Formula, Space group, measured, Theory, Volume [Å^3/atom]
nickel (Ni), "Im-3m, No. 229", Ni (Fm-3m): volume = 10.94 Å³/atom (diffraction), r²SCAN, 10.5